compound, space group, case, expt., functional, remark, result
Al2Cu2SeTe3, "C2, monoclinic", -, -, r2SCAN+rVV10, -, bulk elastic modulus 62 GPa
CoGeNiSbZr2, "I212121, orthorhombic", -, -, r²SCAN, -, crystal density 7.71 g/cm3; decomposition energy (negative if stable) 25 meV/atom; cohesive energy 5.32 eV atom⁻¹
C18F2KNa3, "P6/mmm, hexagonal", -, -, r²SCAN, -, theoretical VBM–CBM gap 0.00 eV
F3InZn, "P63/mmc, hexagonal", -, -, r²SCAN, -, V/N 14.4 A^3/atom
Li2VHO2, P-3m1, -, -, r²SCAN, -, heat of formation -1.85 eV atom⁻¹
Cd4Sb3As, P21, -, -, r2SCAN+rVV10, -, crystal density 6.73 g/cm3; decomposition energy (negative if stable) 8 meV/atom; cohesive energy 2.19 eV atom⁻¹
CuHf3KNi2Sb2Sn2, "R3m, rhombohedral", temperature: 300, -, "Boltzmann equation in PET-MAD, on a structure that the potential relaxed and DFT didn't", -, "directionally averaged lattice contribution to the thermal conductivity at room temperature (MLFF + BTE) 2.79 W/(m K); MLIP-BTE lattice thermal conductivity κL in the best-conducting direction at room temperature 3.90 W/(m K); min. principal κL (300 K, BTE, MLIP) 0.57 W/(m K); max-to-min anisotropy ratio of the phonon thermal conductivity at room temperature from BTE calculations with a machine-learned force field 6.90; average lattice thermal conductivity without isotope scattering at room temperature from the Boltzmann transport equation with a machine-learned interatomic potential 2.81 W/(m K); MLIP-BTE average phonon linewidth normalized by frequency at room temperature 1.16 %"
Al3GaSb4, "P-43m, cubic", (331)-oriented surface, -, r2SCAN+rVV10, may be polar, specific surface energy 0.90 J m-2
HgO3Ta, "I4122, tetragonal", -, -, r²SCAN, -, V/N 15.2 A^3/atom
Al5Mg, "P63/mmc, hexagonal", -, -, r²SCAN, -, crystal density 2.61 g/cm3; decomposition energy (negative if stable) 39 meV/atom; cohesive energy 3.25 eV atom⁻¹; N(EF) 0.34 per eV per atom
Ba12Hf6O36TiZr5, "C2/m, monoclinic", -, -, r²SCAN, -, frequency of the highest optical mode at the Γ point (LO–TO splitting included) 801 cm^-1
InAlN2, P-4m2, temperature: 300, -, Boltzmann equation in the hybrid HSE06, -, "average lattice thermal conductivity at room temperature (HSE06) 115.0 W/(m K); LTC in the most thermally resistive direction at room temperature from the phonon Boltzmann equation at the HSE06 level 83.52 W/(m K); max-to-min anisotropy ratio of the phonon thermal conductivity at room temperature from HSE06 BTE calculations 1.56; mean relative phonon linewidth at room temperature (BTE, HSE06) 0.30 %; relative coherence contribution to the lattice thermal conductivity at room temperature (BTE, HSE06) 0.00 %"
ZnSnO2, Cmc21, -, -, r2SCAN+rVV10, -, V/N 15.4 A^3/atom
BiNi2O6Sc, "R3, rhombohedral", -, -, r2SCAN+U, -, V/N 11.4 A^3/atom
Al3Ga2Sb3Te3, "P1, triclinic", -, -, "MPB, on r2SCAN+rVV10 with the gap of HSE06", the shortest wavelength that was tried, shortest anomalous-dispersion wavelength λ_min of a waveguide 1038 nm
MgSnTe2, "P63mc, hexagonal", -, -, r2SCAN+rVV10, -, theoretical VBM–CBM gap 0.44 eV
H3ScTi, "P4/nmm, tetragonal", -, -, DFT-LDA, -, shear elastic modulus 72 GPa; modulus of elasticity 181 GPa
Cs3InSb2, Ibam, -, -, r2SCAN+rVV10, -, total magnetic moment per atom 0.00 μB per atom
B2S2Ti3, "P-6m2, hexagonal", -, -, r²SCAN, -, heat of formation -1.39 eV atom⁻¹
Bi2OS2, "P4/nmm, tetragonal", -, -, r2SCAN+rVV10, -, "phononic thermal conductivity κph parallel to the crystallographic a axis at room temperature from the BTE at the r2SCAN level 3.89 W/(m K); lattice thermal conductivity along the b axis at room temperature (BTE, r2SCAN) 3.89 W/(m K); c-axis κ_lat at room temperature from first-principles Boltzmann transport (r²SCAN) 0.94 W/(m K); thermal-conductivity-weighted median phonon mean free path at room temperature from r2SCAN BTE calculations 9.6 nm; direction-averaged phonon thermal conductivity of the isotopically pure crystal at room temperature from the Boltzmann transport equation with r2SCAN 2.91 W/(m K); 4ph scattering rate Γ_4ph normalised by the total rate for heat-carrying modes at room temperature (BTE with r2SCAN force constants) 9.6 %"
Cu2MgO4, "P2/m, monoclinic", -, -, r2SCAN+U, -, crystal density 4.12 g/cm3; decomposition energy (negative if stable) 173 meV/atom
Zn19Ta14Te18S4, P-4m2, -, -, r²SCAN, -, ρλ product 73.7 10⁻¹⁶ Ω m²; product of bulk resistivity and mean free path along the most favourable axis 49.2 10⁻¹⁶ Ω m²; spin polarization of the current (negative for minority spin) 0.00 %
Mg2VO3, P-3m1, -, -, r2SCAN+U, -, heat of formation -2.74 eV atom⁻¹
F6NaNb3O5, "C2/c, monoclinic", -, -, r2SCANh, -, "theoretical smallest direct band-gap energy Eg,dir 4.74 eV; crystal density 3.62 g/cm3"
MgTi3N, Pm-3m, -, -, r²SCAN, -, heat of formation -0.78 eV atom⁻¹
Cu4HfSi2, "P42/mnm, tetragonal", (211)-oriented surface, -, r²SCAN, -, electron work function 4.57 eV
Bi7Mo4O24Y, "P1, triclinic", -, -, r²SCAN, -, heat of formation -1.92 eV atom⁻¹
Bi2O7Ti2, "P41212, tetragonal", (112)-oriented surface, -, r²SCAN, -, specific surface energy 0.75 J m-2
GeHfTe4, "P21/m, monoclinic", spin-paired calculation, GeHfTe4 (Cmc21): band gap = 0.6 eV (UV-vis-NIR absorption), rev-vdW-DF2, -, theoretical VBM–CBM gap 0.48 eV
Al4As5In, "C2221, orthorhombic", (510)-oriented surface, -, r2SCAN+rVV10, -, VBM depth below vacuum 5.56 eV
S8SeTa3, "P21/m, monoclinic", -, -, vdW-DF-cx, -, crystal density 6.58 g/cm3; decomposition energy (negative if stable) -13 meV/atom; N(EF) 0.14 per eV per atom
S11TeZr4, "Pm, monoclinic", -, -, r2SCAN+rVV10, -, shear elastic modulus 24 GPa; modulus of elasticity 59 GPa